chalcopyrite CuGaSe2, -0.5% equibiaxial strain in (100) by PET-OMat-S (machine-learned potential) => atomic volume 23 A^3/atom; vs experimental value: unstrained CuGaSe2 (I-42d): volume = 21.76 Å³/atom (293 K, diffraction)
AuGaSe2 (space group P42/m) by DFT-PBEsol => atomic volume 29 A^3/atom
Cs2V2TeSSe4 (space group P1) by DFT-PBEsol => atomic volume 30 A^3/atom
Ga3BN3As (space group P3m1) by r2SCAN-L => atomic volume 13 A^3/atom
Mg3Ta2O8 (space group R-3m) by DFT-r2SCAN => atomic volume 12 A^3/atom
Fr2CuAgTiTe4 (space group C222) by DFT-PBEsol => atomic volume 34 A^3/atom
GeO (space group P2_13) by vdW-DF3-opt2 => atomic volume 15 A^3/atom
cubic perovskite SrFeO3 (space group Pm-3m) by TPSS => atomic volume 11 A^3/atom
Ti3CoIr2Al6 (space group Cmmm), external pressure of 10 GPa by DFT-r2SCAN => atomic volume 14 A^3/atom
VIr3 (space group Pm-3m), external pressure of 3 GPa by BEEF-vdW => atomic volume 14 A^3/atom; vs experimental value: VIr3 (Pm-3m) at ambient pressure: volume = 13.83 Å³/atom (diffraction)
MgMnNi2C (space group P4/mmm) by DFT-r2SCAN (remark: not the ground state; doubtful) => atomic volume 12 A^3/atom
Cd3ZnSTe3 (space group R3m), -1.5% equibiaxial strain in (11-20) by DFT-PBEsol => atomic volume 30 A^3/atom
Ta2Mo (space group Cmcm) by DFT-r2SCAN => atomic volume 17 A^3/atom
Be4ZnCd3Se8 (space group P1) by MACE-MPA-0 (machine-learned potential) => atomic volume 22 A^3/atom
In3GaAl2As6 (space group P3m1) by DFT-r2SCAN => atomic volume 26 A^3/atom
Zr2NTe (space group P6_3/mmc) by DFT-PBEsol => atomic volume 17 A^3/atom
AlSe (space group R-3m) by rev-vdW-DF2 => atomic volume 25 A^3/atom
Sr2SbCl (space group R-3m) by BEEF-vdW => atomic volume 36 A^3/atom
PbCd5Te2S4 (space group P1) by PBEsol+D3(BJ) => atomic volume 28 A^3/atom
Ba2SrZnS4 (space group Cmmm) by DFT (LDA) => atomic volume 27 A^3/atom
Sc6GaN7 (space group R-3) by PET-OMat-S (machine-learned potential) => atomic volume 11 A^3/atom
FeAl3 (space group P4_2/mnm) by r2SCAN+rVV10 => atomic volume 15 A^3/atom
Mg3CdGe8 (space group R-3m) by AM05 => atomic volume 21 A^3/atom
TaVPt6 (space group Cmmm), +2.4% equibiaxial strain in (001) by r2SCAN+D3(BJ) => atomic volume 15 A^3/atom